Calculated properties

We ran r2SCAN meta-GGA on Cu2La3Zn3 (Cmcm, #63) and found that its formation energy per atom is -0.29 eV/atom.
We ran r2SCAN+rVV10 on C12H16Cu2N8 (Fdd2, #43) and found that its mean Bader charge on copper atoms is 0.75 e, its mean Bader charge on carbon atoms is 0.54 e, its mean Bader charge on nitrogen atoms is -1.12 e and its mean Bader charge on hydrogen atoms is 0.06 e.
We ran r2SCAN meta-GGA on CuMg2 (Fddd, #70) and found that its volume is 17.7 Å³ per atom. Experimentally, it has a volume of 18.22 Å³/atom (diffraction).
We ran HSE06 hybrid DFT on K2NpHfS4 (P2/m) and found that its computed energy band gap is 0.00 eV.
We ran HSE06 hybrid DFT on Ba2CaIr3O12 (C2/m, #12) and found that its computed bandgap E_g for a single spin orientation is 0.53 eV.
When GaGe2Sr (P-3m1, #164) is calculated with r2SCAN meta-GGA, the unscreened Drude plasma energy is 2.07 eV, the smallest principal Drude plasma energy ħω_p is 1.43 eV, the position of the lowest plasmon resonance is 13.73 eV, the fraction of incident sunlight absorbed by an opaque specimen is 54 %, the visible light transmittance of a 10 nm film is 23 % and the hyperbolic window width is 0.00 eV.
We ran r2SCAN+U on BaLaMn2O6 (P4/mmm) and found that its per-atom electron population of the occupied Ba(5p) states is 5.9, its centre of gravity of the occupied Ba 5p states with respect to the Fermi energy is -11.13 eV, its per-atom electron population of the occupied La(5d) states is 1.1, its centre of gravity of the occupied La 5d states with respect to the Fermi energy is -3.54 eV, its per-atom electron population of the occupied La(4f) states is 0.2 and its centre of gravity of the occupied La 4f states with respect to the Fermi energy is -2.53 eV.
We ran r2SCAN meta-GGA on MgSr8 (I4/mmm, #139) and found that its volume is 51.4 Å³ per atom.